Na2CaP4O12 (P4/nbm): theory against experiment

### Volume
| source | value | notes |
|---|---|---|
| r²SCAN | 12.12 Å³/atom | calculated |
| PBE0 | 12.29 Å³/atom | calculated |
| measured | 11.83 Å³/atom | diffraction |